According to r²SCAN, KMnOsO$_6$ (P312, No. 149) has a V/N of 14.5 Å^3/atom.
At the r²SCAN level, SrNiRhCu (R3m) shows a V/N of 19.6 Å^3/atom.
According to r2SCAN+rVV10, CaZrSe$_3$ (Pnma, No. 62) has a V/N of 24.6 Å^3/atom.
According to r2SCAN+rVV10, K$_3$NdHo$_2$S$_6$ (C2/m, No. 12) has a V/N of 25.9 Å^3/atom.
According to r²SCAN, K$_2$NaPuF$_8$ (I4/mmm, No. 139) has a V/N of 15.5 Å^3/atom.
At the r²SCAN level, CaLaNiCu (Amm2, No. 38) shows a V/N of 23.2 Å^3/atom.
At the r2SCAN+rVV10 level, C$_{10}$H$_{12}$N$_8$S$_2$Zn (C2/c, No. 15) shows a V/N of 11.6 Å^3/atom.
According to r²SCAN, Mg3Pd2Cu (P4/mmm) has a V/N of 15.6 Å^3/atom.
According to r²SCAN, La$_3$Ag$_3$Au (Imm2, No. 44) has a V/N of 27.0 Å^3/atom.
At the r2SCAN+rVV10 level, VF$_5$ (Pnma, No. 62) shows a V/N of 13.6 Å^3/atom.
At the r2SCAN+U level, Np$_2$O$_5$ (P2/c, No. 13) shows a V/N of 16.3 Å^3/atom.
According to r²SCAN, LaIn (Cmcm) has a V/N of 33.3 Å^3/atom.
According to r²SCAN, Rb$_2$TlInF$_6$ (R$\bar{3}$, No. 148) has a V/N of 19.8 Å^3/atom.
According to r2SCAN+rVV10, Y2SnSe4 (Fd-3m) has a V/N of 30.7 Å^3/atom.
According to r2SCAN+rVV10, SrZr4Se8 (R-3m) has a V/N of 27.7 Å^3/atom.
According to r²SCAN, Sc$_5$Rh$_4$Pt (P4/mmm, No. 123) has a V/N of 16.8 Å^3/atom.
According to r²SCAN, Ba2ThTcO6 (Fm-3m) has a V/N of 15.8 Å^3/atom.
At the r²SCAN level, NaHgAsO$_4$ (Cmcm, No. 63) shows a V/N of 13.8 Å^3/atom.
At the r²SCAN level, AuInO$_2$ (P6$_3$/mmc, No. 194) shows a V/N of 14.8 Å^3/atom.
According to r²SCAN, YbIn$_2$P$_2$ (R$\bar{3}$m, No. 166) has a V/N of 24.3 Å^3/atom.
At the r²SCAN level, Ag2Zn3Ga (P-1) shows a V/N of 15.5 Å^3/atom.
According to r2SCAN+rVV10, C$_{32}$H$_{20}$Cu$_2$Mo$_4$N$_4$O$_{17}$ (P$\bar{1}$, No. 2) has a V/N of 10.5 Å^3/atom.
According to r²SCAN, CeAuSn (P6$_3$/mmc, No. 194) has a V/N of 26.0 Å^3/atom. As measured, CeAuSn (P63mc) has a volume of 24.89 Å³/atom (diffraction).
At the r2SCAN+rVV10 level, Cs$_2$Li$_2$ZrTe$_4$ (C222, No. 21) shows a V/N of 37.3 Å^3/atom.